DFT results

## cubic SrTiO3 [Pm-3m], +1% uniaxial strain along [001]
DFT-PBE results
density: 4.951 g cm⁻³
mean NN distance: 2.134 Å
min. Sr–1NN distance: 2.780 Å
first-shell Sr bond distance (max.): 2.798 Å
average Poisson strain: -0.234 %
experimental value: unstrained SrTiO3 (cubic, Pm-3m): density = 5.15 g/cm³

## Al3GaO6 [#8], under biaxial strain of -3% in the (010) plane
DFT-r2SCAN results
volume: 9.3 A^3/atom

## Mg3ZnO4 [#44], -2% strain applied along the [100] axis
rigid-ion Morse (force field) results
strain energy: 0.775 meV/atom
stress along the uniaxial loading direction (positive for tension): -1.151 GPa

## SnBiSbTe4 [R3m]
rev-vdW-DF2 results
D(E) averaged from about 0.2 eV below to about 0.2 eV above EF: 0.260 states/eV per atom

## TaTe2 [#205]
DFT-r2SCAN results
volume: 26.9 A^3/atom
experimental value: TaTe2 (C2/m): volume = 26.32 Å³/atom (diffraction)

## Pb2HfSnO6 [#99], at p = 10 GPa
DFT-PBE results
volume: 13.5 A^3/atom

## BaSrZr2O6 [Amm2], +1.12% shear strain between [100] and [010]
DFT-PBE results
calculated band gap: 3.30 eV

## Sc2Ge2Se5, 2D form, biaxially strained in plane by -1%
DFT-HSE06 results
calculated band gap: 1.22 eV

## Mo3Sb2 [R-3m], at 9 GPa
PET-OMAD-S (machine-learned potential) results
volume: 17.9 A^3/atom

## Sc4InN5 [#71], under biaxial strain of +1.5% in the (001) plane
DFT-PBEsol results
strain energy: 6.877 meV/atom
mean in-plane normal stress in the tension-positive convention: 6.503 GPa

## Cd4CuGaO6 [#10], at p = 4.5 GPa
DFT-PBEsol results
volume: 11.6 A^3/atom

## pyrite-type TiO2 [#205], at p = 3 GPa
DFT-PBE results
calculated band gap: 1.51 eV
experimental value: TiO2 (TiO2(B)): band gap = 3.0 eV (n-type)

## KCsClI [#123]
HSE06@PBE results
calculated Eg (direct): 4.941 eV

## AuAgHg2 [#225]
MACE-MPA-0 (machine-learned potential) results
E_f: 0.09 eV atom⁻¹

## Ga6S7 [P21/m]
DFT-r2SCAN results
volume: 19.2 A^3/atom

## GeSe, 2D form
DFT-HSE06 results
calculated Eg (direct): 1.258 eV